Calculated properties

PET-OMat-S+D3(BJ) (machine-learned potential) run on Mg3Be3Se5Te [P3m1] finished: atomic volume = 22.0 Å³ per atom
PET-MAD-S 1.6 (machine-learned potential) run on HfZr3Ti3Ga [P3m1] finished: formation energy per atom = -0.08 eV atom⁻¹
evGW@r2SCAN run on beta-Li3PO4, -3% uniaxial strain along [100] finished: calculated direct gap Eg,dir = 10.30 eV; vs lab value: unstrained Li3PO4 (Pnma): optical gap = 8.16 eV (single crystal, 293 K, optical absorption edge at K = 100 cm-1)
optB86b-vdW run on Ce2TiO6 [P-3m1] (remark: doubtful) finished: mh* (harmonic average over directions) = 1.010 m0
HSE06 run on Fe6Cu3PdNi2 [P4/mmm], -1.5% biaxial strain in the (001) plane finished: net magnetic moment μ = 1.67 μB/atom
AM05 run on Rb2SBr4 [I4/mmm] finished: second-order elastic constant C33 = 15.68 GPa, second-order elastic constant C44 = 4.20 GPa, Poisson's ratio νH in the Hill approximation = 0.254, longitudinal acoustic velocity (polycrystalline average) = 2.098 km/s, transverse sound velocity vt of the polycrystalline aggregate = 1.204 km/s, ΘD (elastic) = 117.2 K
PET-OMat-S (machine-learned potential) run on RbCrTe2O8 [P-3] finished: second-order elastic constant C44 = 13.42 GPa, Poisson's ratio νH in the Hill approximation = 0.199, longitudinal acoustic velocity (polycrystalline average) = 3.083 km/s, transverse sound velocity vt of the polycrystalline aggregate = 1.890 km/s, ΘD (elastic) = 236.1 K
HSE06 run on BaAl2HfO6 [R-3] finished: strong-absorption edge at α = 10 × 10⁴ cm⁻¹ = 6.925 eV, reflectance (589 nm) = 7.315 %, optical constant n at 589 nm = 1.742, 589 nm extinction coefficient = 0.000, optical constant n at 193 nm = 2.034, 193 nm extinction coefficient = 0.096